Computed values

LaLuO3 in P3m1; PBE; lowest optical phonon at the zone centre (negative if imaginary) 93.94 cm⁻¹; mean electronic relative permittivity 4.499
Mo3 W4 in Fmm2, No. 42, -1% (001) biaxial strain; PBEsol; density of states within about 0.2 eV of the Fermi level 0.539 states/eV per atom; energy relative to the unstrained cell 5.270 meV/atom; mean in-plane stress, positive in tension -5.434 GPa
C1 N2 Nb3 in C2/m, No. 12, under uniaxial strain of +3.6% in the [001] direction; PBEsol; density of states within about 0.4 eV of the Fermi level 0.394 states/eV per atom
Ca2 Pb3 Sn3 in P$\bar{4}$m2, No. 115, +1.5% (001) biaxial strain; PBE+D3(BJ) (remark: doubtful); density of states within about 0.2 eV of the Fermi level 0.442 states/eV per atom
Ba2MgGe2O7 in P-421m; AM05; electron effective mass 0.40 electron masses
B2 Ga1 P3 in P3m1, No. 156; MACE-MPA-0 (machine-learned potential); elastic constant C44 33.35 GPa; Poisson's ratio (Hill average) 0.315; Vickers hardness (empirical estimate) 6.980 GPa; longitudinal speed of sound in a polycrystal 6.910 km/s; transverse speed of sound in a polycrystal 3.591 km/s; elastic Debye temperature 493.8 K
S1 Se1 Sn1 in P$\bar{3}$m1, No. 164; LDA; calculated band gap 0.58 eV; vs experiment: S1 Se1 Sn1 (alloy, P-3m1): band gap 1.59 eV (nanostructure, diffuse reflectance)
fluorite-type CoSi$_{2}$, under biaxial strain of +2.4% in the (001) plane, other dimensions fixed; PBE; calculated band gap 0.00 eV
As2 In4 N1 P1 in R3m, No. 160; PET-OMat-S (machine-learned potential); bulk modulus 58 GPa
Al5 Tl2 in C2/m, No. 12; LDA; density 6.388 g/cm³; mean distance to the nearest neighbour 2.783 Å; lattice constant a 8.869 Å; lattice constant b 3.029 Å; lattice constant c 10.57 Å; β of the conventional cell 95.16 °
Hf1 O8 Si2 Sn1 in P2, No. 3; PBEsol; electron effective mass 0.47 electron masses
Cu1 O2 Sn1 in P4mm, No. 99, -0.5% (001) biaxial strain; optB88-vdW (remark: doubtful); density of states within about 0.2 eV of the Fermi level 0.274 states/eV per atom
Ge2 Ni1 Pt3 Si2 in Pm, No. 6; r2SCAN; volume 15.0 Å³ per atom
TaNbO5 in Pm, -1% uniaxial strain along [100]; GW (G₀W₀@PBE); calculated band gap 3.00 eV
ordered MnS$_{0.5}$Se$_{0.5}$ in P$\bar{6}$m2, No. 187, under uniaxial strain of -2% in the [1$\bar{1}$00] direction; LAK; magnetic moment 0.00 μB per atom
Se2 Si1 in Ibam, No. 72, -1.5% (100) biaxial strain; HSE06@PBE; calculated band gap 2.33 eV; vs experiment: unstrained Se2 Si1 (phase not stated): band gap 2.4 eV
ordered Ge$_{0.5}$Sn$_{0.5}$S$_{1.5}$Se$_{0.5}$ in P3m1, No. 156; HSE06; calculated smallest direct gap 1.169 eV
ordered CsSrCl$_{1.5}$Br$_{1.5}$ in P$\bar{4}$m2, No. 115; MACE-MPA-0 (machine-learned potential); formation energy -2.28 eV per atom
Ag2Cu3Se4 in P-43m, -0.8% biaxial strain in the (001) plane; SevenNet-l3i5 (machine-learned potential); volume 22.1 Å³ per atom
Ga2 Nb3 Zr3 in Pmm2, No. 25, using the Ta$_{3}$Nb$_{3}$Ga$_{2}$ cell parameters; PBE; density of states within about 0.2 eV of the Fermi level 1.154 states/eV per atom
MgGeNP in P3m1, +1% uniaxial strain along [11-20]; optB88-vdW; hole mass (harmonic mean over directions) 0.334 m_e
Nb1 O4 V1 in P2$_{1}$/c, No. 14; PBE; magnetic moment 0.33 μB per atom
ordered Sb$_{2}$S$_{1.5}$Te$_{1.5}$ in C2/m, No. 12, -1% (001) biaxial strain; r²SCAN+D3(BJ); lattice constant a 20.46 Å; lattice constant b 4.043 Å; lattice constant c 6.981 Å; density 5.569 g/cm³; mean distance to the nearest neighbour 2.753 Å; shortest distance from Te to its first shell of neighbours 2.946 Å
TiWC in P3m1; MACE-MPA-0 (machine-learned potential); bulk modulus 262 GPa
HfRhGe in P-62m, +3% biaxial strain in the (10-10) plane; r2SCAN; lattice constant c 4.031 Å; density 11.67 g/cm³; mean distance to the nearest neighbour 2.606 Å; shortest distance from Hf to its first shell of neighbours 2.782 Å; longest distance from Hf to its first shell of neighbours 3.472 Å; strain normal to the (10-10) plane -2.629 %; vs experiment: unstrained HfRhGe (P-62m): a = 6.591, c = 3.882 Å (X-ray powder diffraction)
ordered MoS$_{0.75}$Se$_{1.25}$ in P3m1, No. 156, -1.6% (0001) biaxial strain; MACE-MPA-0+D3(BJ) (machine-learned potential); volume 18.9 Å³ per atom
ordered Si$_{0.125}$Ge$_{0.875}$ in P$\bar{4}$3m, No. 215, -0.8% (111) biaxial strain; PBEsol; energy relative to the unstrained cell 1.625 meV/atom; mean in-plane stress, positive in tension -1.440 GPa
tetragonal Sr$_{2}$MgMoO$_{6}$; HSEsol; calculated band gap 3.56 eV; vs experiment: band gap 2.7 eV (powder, diffuse reflectance)
PdCo2NiO4 in P2/m, -2.25% biaxial strain in the (100) plane; PBE; energy relative to the unstrained cell 12.83 meV/atom; mean in-plane stress, positive in tension -8.888 GPa
ordered Sc$_{0.5}$In$_{0.5}$N in R$\bar{3}$m, No. 166, -2.4% (0001) biaxial strain; PBEsol (remark: without LO-TO splitting); highest zone-center phonon 610 cm⁻¹
Mo1 N2 Ti1 in P$\bar{3}$m1, No. 164, P$\bar{3}$m1 configuration, 62% heteroatomic pairs; r2SCAN; density of states within about 0.4 eV of the Fermi level 0.363 states/eV per atom
Ge1 O7 Si1 Y2 in Cm, No. 8, under biaxial strain of +1% in the (010) plane, other dimensions fixed; HSE06@PBE; calculated smallest direct gap 6.066 eV